First-principles data

At the HSEsol level, NaO4V2 (C2/c, No. 15) shows a lattice constant a of 11.733 Å, a lattice constant b of 5.742 Å, a lattice constant c of 4.999 Å and a cell angle β of 107.31 degrees.
When HfNi2Sn (Fm-3m) is measured, a = 6.237 Å (AlCu2Mn type, powder). According to B3LYP, full-Heusler HfNi2Sn (Fm-3m, No. 225) has a lattice constant a of 6.307 Å.
Experiment gives La2Zr2O7 (Fd-3m) a = 10.805 Å (pyrochlore). At the revPBE level, La2Zr2O7 (Fd-3m) shows a lattice constant a of 10.918 Å.
Experimentally, Pt2Si (I4/mmm) has a = 3.93, c = 5.91 Å (tetragonal). At the r2SCAN+D3 level, alpha-diplatinum silicide shows a lattice constant a of 3.931 Å and a lattice constant c of 5.914 Å.
When HoRh2 (Fd-3m) is measured, a = 7.426 Å (C15 Cu2Mg type). According to r2SCANh, HoRh2 (Fd-3m) has a lattice constant a of 7.437 Å.
According to optB88-vdW, strontium hydroxide (Pnma, No. 62) has a lattice constant a of 9.866 Å, a lattice constant b of 3.908 Å and a lattice constant c of 6.045 Å.
At the r2SCAN0 level, chalcopyrite manganese germanium diphosphide shows a lattice constant a of 5.649 Å and a lattice constant c of 10.569 Å.
Experiment gives CdCr2O4 (Fd-3m) a = 8.567 Å (spinel). At the r2SCAN0 level, spinel CdCr2O4 (Fd-3m) shows a lattice constant a of 8.567 Å.
Measurements on GaS9SbSm4 (Aea2) find a = 13.64, b = 13.983, c = 14.166 Å (293 K, diffraction, on the paper's own axes). According to revPBE+D3, GaS9SbSm4 (Aea2, No. 41) has a lattice constant a of 13.554 Å, a lattice constant b of 13.855 Å and a lattice constant c of 13.977 Å.
Experiment gives BiOBr (P4/nmm) a = 3.93, c = 8.13 Å (E0_1 type). According to revTPSS, tetragonal bismuth oxybromide (remark: it relaxed far from the starting structure) has a lattice constant a of 3.922 Å and a lattice constant c of 9.955 Å.
Experimentally, Pb3Sc5 (P63/mcm) has a = 8.467, c = 6.158 Å (diffraction). According to vdW-DF2, Pb3Sc5 (P63/mcm, No. 193) has a lattice constant a of 8.721 Å and a lattice constant c of 6.321 Å.
In the lab, SrSO4 (Pnma) shows a = 8.36, b = 5.352, c = 6.858 Å (diffraction, on the paper's own axes). At the rev-vdW-DF2 level, barite-type strontium sulfate shows a lattice constant a of 8.367 Å, a lattice constant b of 5.357 Å and a lattice constant c of 6.888 Å.
When HfSi (Pnma) is measured, a = 6.889, b = 3.772, c = 5.223 Å (diffraction, on the paper's own axes). At the RPBE level, FeB-type hafnium monosilicide shows a lattice constant a of 6.946 Å, a lattice constant b of 3.817 Å and a lattice constant c of 5.279 Å.
Experiment gives Cu4O3 (I41/amd) a = 5.84, c = 9.93 Å (paramelaconite, tetragonal). According to BLYP, paramelaconite (Cu4O3) has a lattice constant a of 6.032 Å and a lattice constant c of 9.926 Å.
Measurements on Rh2S3 (Pbcn) find a = 8.462, b = 5.985, c = 6.138 Å (diffraction, on the paper's own axes). At the optB86b-vdW level, Rh2S3 (Pbcn) shows a lattice constant a of 8.499 Å, a lattice constant b of 6.011 Å and a lattice constant c of 6.156 Å.
When Ba3Cs2O14P4 (P212121) is measured, a = 9.017, b = 9.606, c = 18.689 Å (296 K, diffraction, on the paper's own axes). At the r2SCANh level, Ba3Cs2O14P4 (P212121, No. 19) shows a lattice constant a of 9.003 Å, a lattice constant b of 9.630 Å and a lattice constant c of 18.772 Å.